PET-OMat-S (machine-learned potential) gives hexagonal Au5 Sr1 (space group P6/mmm, no. 191) (uniaxial strain ∥ [0001]: +1.5%, transverse dimensions constant) (remark: without LO-TO splitting) a highest Γ-point phonon frequency of 156 cm-1.
optB88-vdW predicts that 3R-tungsten disulfide (external pressure of 1.5 GPa) (remark: without LO-TO splitting) has a highest Γ-point phonon frequency of 423 cm-1. Experimentally, WS2 (P63/mmc) has a highest zone-centre phonon of 438 cm⁻¹ (at 300 K, by infrared reflectance, on a pressed pellet).
GGA-PBEsol predicts that CsSrI3 (space group Pm-3m) (remark: without LO-TO splitting) has a highest Γ-point phonon frequency of 146 cm-1.
DFT-LDA predicts that CdZn2Te3 (space group I-4m2) (+4.5% shear strain between [001] and [110]) (remark: without LO-TO splitting) has a highest Γ-point phonon frequency of 205 cm-1.
SevenNet-l3i5 (machine-learned potential) gives rhombohedral In1 O3 Ti1 (space group R3c, no. 161) (remark: without LO-TO splitting) a highest Γ-point phonon frequency of 561 cm-1.
GGA-PBEsol gives tetragonal Fe3 Mn1 (space group P4/mmm, no. 123) (remark: without LO-TO splitting) a highest Γ-point phonon frequency of 296 cm-1.
GGA-PBEsol gives ilmenite-type LiAsO3 (space group R-3) (remark: without LO-TO splitting) a highest Γ-point phonon frequency of 713 cm-1.
r²SCAN gives monoclinic ordered Al0.5In0.5N (space group Cm, no. 8) (+1.5% (001) biaxial strain) (remark: without LO-TO splitting) a highest Γ-point phonon frequency of 706 cm-1.
MACE-MPA-0 (machine-learned potential) gives rhombohedral Al2 Ga5 O12 Y1 (space group R3, no. 146) (remark: without LO-TO splitting) a highest Γ-point phonon frequency of 688 cm-1.
PET-OMat-S (machine-learned potential) predicts that Ga4PAs3 (space group P-43m) (on the lattice of In4PAs3) (remark: without LO-TO splitting) has a highest Γ-point phonon frequency of 233 cm-1.
SevenNet-0 (machine-learned potential) predicts that cubic Li1 O6 Te2 (space group Fd-3m, no. 227) (remark: without LO-TO splitting) has a highest Γ-point phonon frequency of 558 cm-1.
PET-OMat-S (machine-learned potential) gives tetragonal O6 Sr2 V1 Zr1 (space group P4/mmm, no. 123) (remark: without LO-TO splitting) a highest Γ-point phonon frequency of 803 cm-1.
GGA-PBE gives hexagonal lanthana (space group P6/mmm, no. 191) (initial structure: P321) (remark: without LO-TO splitting) a highest Γ-point phonon frequency of 554 cm-1. As measured, La2O3 (P-3m1) has a highest zone-centre phonon of 408 cm⁻¹ (single crystal, Raman spectroscopy).
MACE-MPA-0+D3(BJ) (machine-learned potential) gives trigonal Hf2 S3 Se3 Ti1 (space group P3m1, no. 156) (remark: without LO-TO splitting) a highest Γ-point phonon frequency of 327 cm-1.
GGA-PBEsol gives monoclinic Hf1 O5 W1 (space group Cm, no. 8) (remark: without LO-TO splitting) a highest Γ-point phonon frequency of 907 cm-1.
SevenNet-0 (machine-learned potential) predicts that NdY2O4Cl (space group P4/mmm) (remark: without LO-TO splitting) has a highest Γ-point phonon frequency of 520 cm-1.
GGA-PBEsol predicts that β-lithium aluminide (space group Fd-3m, no. 227) (remark: without LO-TO splitting) has a highest Γ-point phonon frequency of 368 cm-1.
PET-MAD-S 1.6 (machine-learned potential) predicts that orthorhombic Cr1 O12 W3 (space group Pmm2, no. 25) (remark: without LO-TO splitting) has a highest Γ-point phonon frequency of 1024 cm-1.
GGA-PBEsol gives orthorhombic ordered Si0.125Ge0.875 (space group Pmm2, no. 25) (remark: without LO-TO splitting) a highest Γ-point phonon frequency of 385 cm-1.
r²SCAN predicts that hexagonal close-packed rhenium ([1-100] axis strained uniaxially by +1.6%) (remark: without LO-TO splitting) has a highest Γ-point phonon frequency of 111 cm-1.
GGA-PBE gives orthorhombic Hf1 O8 Si2 Zr1 (space group C222, no. 21) (remark: without LO-TO splitting) a highest Γ-point phonon frequency of 865 cm-1. When Hf1 O8 Si2 Zr1 (alloy, I41/amd) is measured, the highest zone-centre phonon is 1014 cm⁻¹ (Raman spectroscopy).
PET-OMAD-S+D3(BJ) (machine-learned potential) gives tetragonal In1 N4 Sc1 Y2 (space group I4/mmm, no. 139) (-1% (110) biaxial strain) (remark: without LO-TO splitting) a highest Γ-point phonon frequency of 571 cm-1.
CHGNet 0.3.0 (machine-learned potential) predicts that orthorhombic ordered Sn0.5Ge0.5O2 (space group Cmmm, no. 65) (+1.5% (010) biaxial strain) (remark: without LO-TO splitting) has a highest Γ-point phonon frequency of 699 cm-1.
PBE+D3 gives HgTe (space group F-43m) (at 2 GPa) (remark: without LO-TO splitting) a highest Γ-point phonon frequency of 122 cm-1. In the lab, HgTe (zinc blende, F-43m) shows a highest zone-centre phonon of 116 cm⁻¹ (film, 1.5 K, resonant Raman scattering).
DFT-LDA gives cubic Zn1 Zr1 (space group Pm-3m, no. 221) (remark: without LO-TO splitting) a highest Γ-point phonon frequency of 182 cm-1.
EAM (force field) predicts that cubic Al2 Pd1 (space group Fm-3m, no. 225) (remark: without LO-TO splitting) has a highest Γ-point phonon frequency of 210 cm-1.
PET-MAD-S 1.6 (machine-learned potential) predicts that hexagonal Ag2 Bi1 Sn1 (space group P-6m2, no. 187) (remark: without LO-TO splitting) has a highest Γ-point phonon frequency of 128 cm-1.
GFN1-xTB (tight binding) predicts that monoclinic Co2 Ge1 Ni2 Si3 (space group Pm, no. 6) (remark: without LO-TO splitting) has a highest Γ-point phonon frequency of 382 cm-1.
MACE-MPA-0 (machine-learned potential) gives CaGaAlTe4 (space group I222) (remark: without LO-TO splitting) a highest Γ-point phonon frequency of 294 cm-1.
GGA-PBE predicts that B2 CoAl (space group Pm-3m) (on the lattice of CoFe) (remark: without LO-TO splitting) has a highest Γ-point phonon frequency of 334 cm-1.
PET-OMat-S (machine-learned potential) predicts that trigonal Cd1 F1 Mg1 N1 (space group P3m1, no. 156) (+1.5% (0001) biaxial strain) (remark: without LO-TO splitting) has a highest Γ-point phonon frequency of 540 cm-1.
PBE+D3 gives cubic Ag1 Li3 (space group Fm-3m, no. 225) (remark: without LO-TO splitting) a highest Γ-point phonon frequency of 387 cm-1.